Calculated properties

[HSE06@PBE] α-tungstia (P4/nmm, No. 129): theoretical band gap = 2.2 eV [experiment: WO3 (phase not stated): band gap = 2.8 eV (orthorhombic)]
[MACE-MPA-0 (machine-learned potential)] WC-type tantalum(IV) carbide: volume = 12 Å³/atom [experiment: TaC (Fm-3m): volume = 11.04 Å³/atom (diffraction)]
[DFT-PBEsol] SnMoNi6 (Pmm2), 1 + 1 superlattice: density = 9.880 g/cm³, mean distance to the nearest neighbour = 2.496 Å, lattice constant a = 4.191 Å, lattice constant b = 5.108 Å, lattice constant c = 4.450 Å, mean distance from Mo to its 12 nearest neighbours = 2.551 Å
[DFT-r2SCAN] Zn2PBr, 2D sheet (remark: doubtful): electron affinity = 3.7 eV
[DFT-PBEsol] InAl3As2P2 (Amm2, No. 38), 1 + 1 superlattice: electron effective mass = 0.31 m_e
[DFT-PBEsol] Sc2TaNbRu4 (P4/nmm, No. 129), 2 + 2 superlattice: bulk modulus = 219 GPa
[TPSS] HfZrN2 (P-6m2, No. 187): density of states within about 0.4 eV of the Fermi level = 0.245 states/eV per atom
[DFT (LDA)] SnGe3S4 (Pm, No. 6) (remark: doubtful: the gap is so narrow that the bands may be crossed or inverted): theoretical band gap = 0.1 eV [experiment: Ge0.75Sn0.25S (Pnma): band gap = 1.4 eV (nanostructure, diffuse reflectance)]
[DFT-r2SCAN] PdCoGeSi (Pm) (remark: doubtful: it includes the strain energy of another functional's geometry): formation energy = -0.3 eV/atom
[PET-OMAD-S+D3(BJ) (machine-learned potential)] LiGaSeS (P2/m, No. 10), 1 + 1 superlattice: shear modulus (Hill average) = 31.13 GPa, Young's modulus (Hill average) = 79.82 GPa, Poisson's ratio (Hill average) = 0.282, longitudinal speed of sound in a polycrystal = 4.703 km/s, transverse speed of sound in a polycrystal = 2.591 km/s, elastic Debye temperature = 335.6 K
[MACE-MPA-0+D3(BJ) (machine-learned potential)] indium(II) sulfide, 2D sheet, two layers, parallel, S over In: binding energy of the two layers = 0.312 J/m²
[MACE-MPA-0+D3(BJ) (machine-learned potential)] In2AlGaAsSb3 (Pmm2, No. 25), 1 + 1 superlattice: formation energy = -0.1 eV/atom
[EAM (force field)] WMoCo3Ni3 (P-6m2, No. 187), 1 + 1 superlattice: volume = 12 Å³/atom
[optB86b-vdW] tantalum disulphide, 2D sheet, two layers, parallel, S over a hollow: work function = 6.1 eV
[PBE+rVV10L+U] As2FeGaO6 (R3m) (remark: not the ground state): largest spin moment on one atom = 4.276 μB
[DFT-PBEsol] SnSiC2 (P63mc, No. 186): hole mass (harmonic mean over directions) = 0.471 m_e
[LDA (VWN)] MnFePtNi (R3m, No. 160) (remark: not the ground state): magnetic moment = 1.6 μB/atom
[PET-OMat-S (machine-learned potential)] CoNiGeSi (Pm): bulk modulus = 161 GPa
[PBE+D3(BJ)] BiSbTe3, 2D sheet, two layers, turned 180°, Te over Te (remark: doubtful): electron affinity = 4.2 eV
[DFT-HSE06] gallium monoselenide, 2D sheet, two layers, parallel, Se over Ga: theoretical smallest direct gap = 2.498 eV
[WC] alpha-tungsten silicide: theoretical band gap = 0.0 eV [experiment: WSi2 (hexagonal, P6222): band gap = 0.4 eV (film, from temperature dependence of resistivity, resistivity versus temperature)]
[AM05] FeCoPt4Ni2 (Pmmm, No. 47), 1 + 1 superlattice: magnetic moment = 0.9 μB/atom
[GLLB-SC] AlInPAs (R3m, No. 160): electron effective mass = 0.11 m_e
[PET-OMat-S+D3(BJ) (machine-learned potential)] Sn4TeSeS6 (C2, No. 5), 2 + 2 superlattice (remark: doubtful: it relaxed to a cell whose proportions differ from the given one's by over 8%): volume = 28 Å³/atom